DFT results

[GGA-PBE] Ga2In3ScAs6 [Cm, No. 8] (remark: doubtful: it includes the strain energy of another functional's geometry): formation enthalpy = -0.33 eV/atom
[GGA-PBEsol] magnesium phosphide (Mg3P2) [Pn-3m, No. 224]: average volume per atom = 21.4 Å³/atom [experiment: volume = 20.75 Å³/atom (diffraction)]
[LDA] Sn2Ge3Se4Te [I4mm, No. 107]: formation enthalpy = -0.26 eV/atom
[GGA-PBE] AlGaO3 [R-3c, No. 167]: average volume per atom = 9.5 Å³/atom
[PET-OMAD-S (machine-learned potential)] InPd2Sb [Pmn2_1, No. 31]: formation enthalpy = -0.49 eV/atom
[GGA-PBEsol] α-nickel(II) sulfide, +2% uniaxial strain along [1-100]: mean lateral strain ε_lat = -0.805 %
[SCAN] SiSn [Pmma, No. 51]: average volume per atom = 26.7 Å³/atom
[GGA-PBE] Ni6FePt [Cmmm, No. 65]: net magnetic moment μ = 0.87 Bohr magnetons per atom
[MACE-MPA-0 (machine-learned potential)] MnAgO2 [Cmcm, No. 63], +3% biaxial strain in the (001) plane: average volume per atom = 14.1 Å³/atom
[MACE-MPA-0 (machine-learned potential)] GeSc2Te4, sheet: frequency of the lowest Γ-point optical mode (negative values denote imaginary frequencies) = 32.44 cm^-1
[HSE] ScSbSeTe2, sheet, +2% biaxial strain in its plane: calculated E_g (direct) = 1.560 eV
[MACE-MPA-0 (machine-learned potential)] NbTiCa2O6 [P4/mmm, No. 123]: formation enthalpy = -3.02 eV/atom
[r2SCAN+rVV10] hexagonal boron nitride, +2.4% uniaxial strain along [11-20]: strain energy per atom = 13.25 meV atom⁻¹, axial stress under uniaxial loading (tensile positive) = 19.89 GPa
[rSCAN] TaTiO4 [P-4m2, No. 115]: N(E) within ~0.2 eV of E_F = 0.452 states/eV per atom, spin polarization near E_F = 80.63 %, largest local spin magnetic moment μ_spin = 0.756 μ_B
[GFN1-xTB (tight binding)] Si2GeSn [P3m1, No. 156], -0.75% uniaxial strain along [1-100] (remark: without LO-TO splitting): ω_max(Γ) = 440 cm^-1
[PET-OMAD-S (machine-learned potential)] Ta2W3Ge5Si5 [Cm], -2.4% uniaxial strain along [010]: strain energy per atom = 9.678 meV atom⁻¹, axial stress under uniaxial loading (tensile positive) = -9.176 GPa
[r²SCAN] Pd2PtTi3Ge3 [Amm2, No. 38] (remark: doubtful: it includes the strain energy of another functional's geometry): formation enthalpy = -0.75 eV/atom
[PBE+D3(BJ)] PtHfSe3Te [P3m1, No. 156], -1% biaxial strain in the (0001) plane: average volume per atom = 23.4 Å³/atom
[GGA-PBE] W3TaS4Se4 [P3m1, No. 156] (remark: doubtful): N(E) within ~0.4 eV of E_F = 0.189 states/eV per atom
[MACE-MPA-0 (machine-learned potential)] Ti3Zr3C4 [P3m1, No. 156]: formation enthalpy = -0.67 eV/atom
[GGA-PBEsol] rutile SnO2 [P42/mnm], +2% uniaxial strain along [100]: average volume per atom = 12.3 Å³/atom [experiment: unstrained SnO2 (P42/mnm): volume = 11.92 Å³/atom (diffraction)]
[r²SCAN] CoLuCa2O5 [Ima2, No. 46]: largest local spin magnetic moment μ_spin = 2.810 μ_B
[r²SCAN] Y4As2Te3 [P-43m]: formation enthalpy = -1.07 eV/atom
[GGA-PBE] Fe4Nd7B9 [C2/m, No. 12]: lattice constant a = 12.34 Å, unit-cell parameter b = 5.301 Å, unit-cell parameter c = 12.11 Å, conventional unit-cell parameter β = 114.8 deg
[GGA-PBEsol] lanthanum tantalate (LaTaO4) [I-4m2, No. 119], +1% uniaxial strain along [110]: calculated E_g (direct) = 2.905 eV
[r2SCAN+D3(BJ)] Mg3CdS2Se2 [Cmm2, No. 35]: average volume per atom = 24.6 Å³/atom
[GGA-PBEsol] BiLaBaH8 [C2, No. 5]: hole effective mass (harmonic mean over directions) = 0.379 m0
[GGA-PBEsol] SnPbCs2I6 [P4/m, No. 83]: formation enthalpy = -1.17 eV/atom
[AM05] InScN2 [R-3m, No. 166], +1.5% biaxial strain in the (0001) plane: average volume per atom = 12.2 Å³/atom
[PET-MAD-S 1.6 (machine-learned potential)] In2AlSb3 [Imm2]: average volume per atom = 33.0 Å³/atom
[GGA-PBEsol] Ga3P2As [P3m1, No. 156] (remark: doubtful): mean clamped-ion dielectric constant = 11.61, directionally averaged long-wavelength refractive index = 3.408
[HSE06@PBE] MgAl2N2F2 [F-43m]: calculated E_gap = 2.37 eV